DFT results

SrRuO3 (space group Imma), at 5 GPa by r²SCAN+rVV10 => magnetic moment 0.40 μB per atom; vs observed: SrRuO3 (orthorhombic perovskite, Pnma) at ambient pressure: saturation moment per atom = 0.32 μB (single crystal, magnetization)
lanthana (space group P-3m1, no. 164) by LDA => average volume per atom 15.6 A^3/atom; vs observed: La2O3 (Ia-3): volume = 18.62 Å³/atom (diffraction)
Mn2PdZn (space group P4/mmm) by PBE (remark: not the ground state) => magnetic moment 1.94 μB per atom
Hg6Se5Te (space group P3m1) by PBE => average volume per atom 31.7 A^3/atom
westerveldite (iron arsenide), +1.5% biaxial strain in the (100) plane by PBEsol => maximum spin magnetic moment on a single atom 0.950 Bohr magnetons, avg. in-plane stress (+ = tension) 3.939 GPa; vs observed: unstrained FeAs (MnP type, Pnma): ordered moment = 0.5 μB (for Fe, double-helical magnetic order)
SrNbO3 (space group Imma) by r2SCAN => theoretical electronic band gap 0.00 eV
silicon carbide (space group P3m1, no. 156) by r2SCAN (remark: doubtful: it includes the strain energy of another functional's geometry) => ΔE relative to P63mc 0.99 meV per atom
CoNiB2 (space group P2_1/m, no. 11) by PBEsol => D(E) averaged from about 0.2 eV below to about 0.2 eV above E_F 0.467 states/eV per atom
Tl2Ga2SeTe3 (space group Cmmm, no. 65) by PET-OMAD-S (machine-learned potential) => average volume per atom 28.5 A^3/atom
SrCaCo2O4 (space group I4/mmm, no. 139), +0.75% biaxial strain in the (110) plane by PBE => magnetic moment 0.52 μB per atom
Sn3ZnO4, nanosheet, +3% biaxial strain in its plane by r²SCAN+rVV10 => theoretical min. direct gap 2.992 eV
alpha-SnO (space group P4/nmm) by LDA => D(E) averaged from about 0.2 eV below to about 0.2 eV above E_F 0.035 states/eV per atom
RuVO4 (space group Cmmm, no. 65) by PBE => average volume per atom 10.2 A^3/atom
GeO2 (space group P-3m1) by r²SCAN+D3(BJ) => theoretical min. direct gap 3.681 eV; vs observed: GeO2 (rutile, P42/mnm): band gap = 4.68 eV
YScTa2O8 (space group P2), +1.6% uniaxial strain along [010], other dimensions held by PBE => theoretical electronic band gap 4.19 eV
GaAlAsSb (space group R3m, no. 160), +1.6% biaxial strain in the (0001) plane by HSE06@PBE => theoretical electronic band gap 0.73 eV